DFT results

crystal	space group	observed	method	volume per atom [A^3/atom]
triclinic francium thallium arsenide (FrTlAs)	P-1	-	r2SCAN+rVV10	38.6
tetragonal Ca-Mg-Au-Ga compound CaMgAu2Ga	I-4m2	-	r²SCAN	21.1
tetragonal calcium copper silver germanide (Ca2Cu4AgGe3)	P-4m2	-	r²SCAN	17.6
ilmenite-type MnSnO3	R-3	volume = 12.02 Å³/atom (diffraction)	r2SCAN+U	12.1